Simulation summary

We ran rev-vdW-DF2 on Cs2AlGaS4 (space group C2) and found that its orientationally averaged effective hole mass (harmonic average) is 2.066 mₑ.
Measurements on unstrained Si (Fd-3m) find a hole mass of 0.56 m_e (averaged mass). We ran GFN1-xTB (tight binding) on Si (space group C2/m) (+3.6% uniaxial strain along [100]) and found that its orientationally averaged effective hole mass (harmonic average) is 0.364 mₑ, its energy relative to the unstrained structure is 8.319 meV atom⁻¹ and its σ_uniaxial (tensile > 0) is 3.245 GPa.
When Ca4OPSb (space group I4mm, tetragonal) (under biaxial strain of -0.8% in the (001) plane) is calculated with PBE+D3(BJ), the orientationally averaged effective hole mass (harmonic average) is 0.326 mₑ, the energy relative to the unstrained structure is 1.296 meV atom⁻¹ and the direction-averaged in-plane stress σip (positive for tension) is -1.127 GPa.
We ran PBE+D3(BJ) on ordered AlTe0.25Se0.5S0.25 (space group P3m1, trigonal) (strained +1.5% in shear between [1-100] and [11-20]) and found that its orientationally averaged effective hole mass (harmonic average) is 0.314 mₑ, its energy relative to the unstrained structure is 0.590 meV atom⁻¹ and its shear component of the stress tensor is 0.502 GPa.
When ordered Hf0.5Zr0.5O2 (space group Pmmn, orthorhombic) is calculated with PBEsol (remark: doubtful), the orientationally averaged effective hole mass (harmonic average) is 1.216 mₑ.
We ran revTPSS on Sn3Si3N8 (space group Pm) (+2.4% biaxial strain in the (010) plane) (remark: doubtful) and found that its orientationally averaged effective hole mass (harmonic average) is 1.780 mₑ.
We ran PBEsol on ordered Sn0.5Ge0.25Si0.25O2 (space group I-4, tetragonal) (under biaxial strain of +0.8% in the (110) plane) (remark: doubtful) and found that its orientationally averaged effective hole mass (harmonic average) is 8.653 mₑ.
We ran vdW-DF2 on hafnium(IV) oxide (space group C2/m, monoclinic) ((100) biaxial strain, ε∥ = +1.6%, ε⊥ = 0) (remark: doubtful) and found that its orientationally averaged effective hole mass (harmonic average) is 4.591 mₑ.
When SnZnO2 (space group P21/m) is calculated with PBE+rVV10L, the orientationally averaged effective hole mass (harmonic average) is 1.370 mₑ.
We ran r²SCAN on ordered SrZr0.5Ti0.5O3 (space group Fm-3m, cubic) (under biaxial strain of +1% in the (111) plane) (remark: doubtful) and found that its orientationally averaged effective hole mass (harmonic average) is 1.255 mₑ.
When ordered W0.75Mo0.25O3 (space group P4, tetragonal) (under biaxial strain of -3.6% in the (100) plane) is calculated with PBEsol (remark: doubtful), the orientationally averaged effective hole mass (harmonic average) is 1.830 mₑ.
When ordered Sc0.5In0.25Al0.25N (space group Cmmm, orthorhombic) (uniaxial strain ε = -1% along [100]) is calculated with LAK, the orientationally averaged effective hole mass (harmonic average) is 0.381 mₑ, the energy relative to the unstrained structure is 1.456 meV atom⁻¹ and the σ_uniaxial (tensile > 0) is -4.088 GPa.
In experiments on MnWO4 (P2/c), the ordered moment is 4.6 μB (for Mn, at a low temperature, by neutron powder diffraction, on a polycrystal). When manganese tungsten oxide (space group P2/c, monoclinic) ((100) biaxial strain, ε∥ = +4.5%, ε⊥ = 0) is calculated with r²SCAN+rVV10, the orientationally averaged effective hole mass (harmonic average) is 1.150 mₑ and the maximum local spin moment is 4.519 Bohr magnetons.
We ran r²SCAN on ordered PbZr0.5Ti0.5O3 (space group P4mm, tetragonal) and found that its orientationally averaged effective hole mass (harmonic average) is 0.542 mₑ.
When AsFMo (space group R3m, rhombohedral) (uniaxial strain ε = +0.75% along [1-100]) is calculated with LDA (remark: doubtful), the orientationally averaged effective hole mass (harmonic average) is 1.647 mₑ.
When ordered HfGe0.5Si0.5O4 (space group I-4m2, tetragonal) (strained +3% in shear between [110] and [001]) is calculated with PBEsol, the orientationally averaged effective hole mass (harmonic average) is 2.870 mₑ, the energy relative to the unstrained structure is 3.021 meV atom⁻¹ and the shear component of the stress tensor is 2.869 GPa.
We ran PBE on ordered AlAs0.5Sb0.5 (space group F-43m, cubic) (under biaxial strain of -1% in the (001) plane) and found that its orientationally averaged effective hole mass (harmonic average) is 0.195 mₑ.
When ordered AlSe0.625S0.375 (space group P3m1, trigonal) is calculated with PBE+D3(BJ), the orientationally averaged effective hole mass (harmonic average) is 0.488 mₑ.
When ordered Cd0.6Zn0.4Se (space group R3m, rhombohedral) ((11-20) biaxial strain, ε∥ = +1.5%, ε⊥ = 0) is calculated with r²SCAN, the orientationally averaged effective hole mass (harmonic average) is 0.283 mₑ, the energy relative to the unstrained structure is 4.200 meV atom⁻¹ and the direction-averaged in-plane stress σip (positive for tension) is 1.848 GPa.
We ran r²SCAN on LuO3Y (space group R-3c, rhombohedral) and found that its orientationally averaged effective hole mass (harmonic average) is 0.929 mₑ.
We ran LDA on ordered In0.5Al0.5P0.5As0.5 (space group Pm, monoclinic) and found that its orientationally averaged effective hole mass (harmonic average) is 0.179 mₑ.
We ran PBE on Mg3ZnO4 (space group Pm-3m) (-1.5% uniaxial strain along [111]) (remark: doubtful) and found that its orientationally averaged effective hole mass (harmonic average) is 0.965 mₑ.
We ran r²SCAN on PbSrTi2O6 (space group Fm-3m) (remark: doubtful) and found that its orientationally averaged effective hole mass (harmonic average) is 1.389 mₑ.
We ran r²SCAN on AlBN2 (space group Pmc2_1, orthorhombic) (uniaxial strain ε = +1% along [100]) (remark: doubtful) and found that its orientationally averaged effective hole mass (harmonic average) is 0.923 mₑ.